First-principles data

Task: estimate the DFT-PBEsol result for PtIrAl2 [I-4m2] (remark: without LO-TO splitting).
Answer: highest Γ-point phonon frequency 327 cm^-1

Task: estimate the DFT-r2SCAN result for YVO4 [I41/amd] (remark: without LO-TO splitting).
Answer: highest Γ-point phonon frequency 915 cm^-1
In experiments on it, the highest zone-centre phonon is 892 cm⁻¹ (Raman scattering).

Task: estimate the DFT-r2SCAN result for Re3Si [Pm-3n] (remark: without LO-TO splitting).
Answer: highest Γ-point phonon frequency 305 cm^-1

Q: What does HSE12s give for Ag2Zn [I4/mmm] (remark: without LO-TO splitting)?
A: The highest Γ-point phonon frequency is 154 cm^-1.